crystal, symmetry, system, method, remark, result, experiment
NaAgAu2F8, I422, -, PBEsol+D3(BJ), -, volume per atom 14 Å³/atom, -
Cd4 Se1 Te3, "P-43m, no. 215", -, PET-OMat-S+D3(BJ) (machine-learned potential), -, volume per atom 33 Å³/atom, -
Al2Cu, C2/m, -, GGA-PBE, -, unit-cell parameter a 14.17 angstrom; unit cell dimension b 2.785 angstrom; c-axis lattice parameter 4.652 angstrom; theoretical density 4.439 g/cc; ⟨dNN⟩ 2.644 angstrom; β angle of the conventional unit cell 106.8 deg, Al2Cu (I4/mcm): density 4.35 g/cm³
wurtzite GaSb(10-10) surface, -, 3.7 Å thick, LDA, doubtful: it includes the strain energy of another functional's geometry, surface energy γ 0.5 J m-2, -
As3 In4 P1, "Pmm2, no. 25", "F_{i}[0], 32-atom supercell, referenced to the pure elements", LDA, -, ΔEf -2.5 eV, -
Fe2 Ti1 V1(110) surface, "P4/mmm, no. 123", 6.1 Å thick, GGA-PBEsol, -, surface energy γ 2.7 J m-2, -
Mo3WSe8, -, sheet, LDA, doubtful: it includes the strain energy of another functional's geometry, alloy formation energy referenced to the corresponding MoSe2 and WSe2 sheets -1.205 meV/atom, -
tetragonal CaWO4(001) surface, -, 8.6 Å thick, SCAN, doubtful: it includes the strain energy of another functional's geometry, surface energy γ 0.6 J m-2, -
Al1 In2 Y1, "P4/mmm, no. 123", -, PET-MAD-S 1.6 (machine-learned potential), -, polycrystalline shear modulus in the Voigt-Reuss-Hill approximation 38.17 GPa; VRH-averaged elastic modulus E 94.82 GPa; formation energy referenced to the Pm-3m phases of YAl3 and YIn3 31.62 meV/atom; Poisson's ratio from the Hill-averaged bulk and shear moduli 0.242; polycrystalline longitudinal sound velocity 4.207 km/s; polycrystalline transverse sound velocity 2.454 km/s, -
Ga1 Te1, -, "Vac_{Te}[0] in a sheet, 36-atom supercell", GGA-PBEsol, -, separation of the outermost nuclei along the surface normal 5.364 angstrom; average outward displacement of the defect's nearest neighbors -0.359 angstrom; maximum host-atom displacement Δr_max 0.435 angstrom, -
Al2 As1 In1 P2, "P3m1, no. 156", "Se_{P} (next to 1 Al and 3 In), site fraction 1/8", PW91, doubtful: it includes the strain energy of another functional's geometry, energy of substitution 0.5 eV, -
Mg1 O6 Ta2(001) surface, "P42/mnm, no. 136", 13.8 Å thick, CHGNet 0.3.0 (machine-learned potential), -, surface energy γ 1.6 J m-2, -
Ni2 Pd2 Pt2 Si3, "Amm2, no. 38", -, WC, doubtful: it includes the strain energy of another functional's geometry, enthalpy of formation -0.6 eV atom⁻¹, -
Al1 Ga1 O3, "R32, no. 155", -, HSEsol, -, calculated largest energy gap near the Fermi level 5.862 eV; calculated energy separation between the highest filled and lowest empty states 5.862 eV, "Al1 Ga1 O3 (alloy, R-3c): band gap 6.45 eV (film, XPS energy-loss onset)"
Ge1 Si4 Sn3, "P-43m, no. 215", -, r²SCAN, -, bulk modulus B 68 GPa, -
C1 Ge3(11-20) surface, "P3m1, no. 156", 7.1 Å thick, GGA-PBE, doubtful: so small a gap may close between the k-points, calculated energy gap 0.1 eV, -
Al1 Ga1 N3 Y1, "P21, no. 4", -, GGA-PBEsol, -, bulk modulus B 166 GPa, -
Mo10 Ta1 W1, "I4/mmm, no. 139", -, EAM (force field), -, bulk modulus B 265 GPa, -
Mg1 Se2 Zn1, -, "(11-20)-oriented slab, ~8 Å thick ({110} of the parent cubic lattice), outermost Se replaced by Te", PW91, -, E_vac − E_CBM 3.5 eV, -
Al1 As5 Ga4(010) surface, "Cm, no. 8", 8.2 Å thick, MACE-MPA-0 (machine-learned potential), -, surface energy γ 0.6 J m-2, -
rock-salt ZrN(110) surface, -, 11.2 Å thick, WC, doubtful: it includes the strain energy of another functional's geometry, surface energy γ 2.9 J m-2, -
K3 O8 Ta1, "I-42m, no. 121", -, r²SCAN+D3(BJ), -, calculated largest energy gap near the Fermi level 3.990 eV; calculated energy separation between the highest filled and lowest empty states 3.990 eV, -
As1 Ge1 Se1, "Pnna, no. 52", "ultrathin sheet, 2-layer stack", revPBE+D3(BJ), -, ionization potential 5.5 eV, -
Ge2 Sc2 Se5, "P-3m1, no. 164", -, LDA, -, enthalpy of formation -1.0 eV atom⁻¹, -
C4 Ti3 W1(11-20) surface, "R-3m, no. 166", 7.7 Å thick, GGA-PBEsol, doubtful: it includes the strain energy of another functional's geometry, surface energy γ 3.7 J m-2, -
As4 Ga1 In4 P1, "Imm2, no. 44", -, GGA-PBEsol, doubtful, θD from the mean sound velocity 259.6 K, -
As3 P1 Sn4, "Pm-3m, no. 221", "S_{P}, site fraction 1/4", MACE-MPA-0 (machine-learned potential), -, energy of substitution -0.9 eV, -
In1 Se1, "R3m, no. 160", "ultrathin sheet, 1 layer thick", PBE+D3(BJ), -, enthalpy of formation -0.4 eV atom⁻¹, -
Cu1 S3 Sc3 Se2, "P-62m, no. 189", -, MACE-MPA-0 (machine-learned potential), -, volume per atom 30 Å³/atom, -
Pt4 Se7 Te1, "Cm, no. 8", -, r²SCAN+rVV10, doubtful: it relaxed to a cell whose proportions differ from the given one's by over 8%, enthalpy of formation -0.4 eV atom⁻¹, -
Ag1 Co1(11-20) surface, "P-6m2, no. 187", 6.8 Å thick, GGA-PBE, -, mean density of states in a window of roughly ±0.2 eV centred on EF 1.106 states/eV per atom; spin polarisation in the vicinity of the Fermi level -73.06 %; maximum local spin moment 1.819 Bohr magnetons, -
Mg1 O3 Zn2(100) surface, "C2, no. 5", 4.8 Å thick, GGA-PBE, -, ionization potential 5.5 eV, -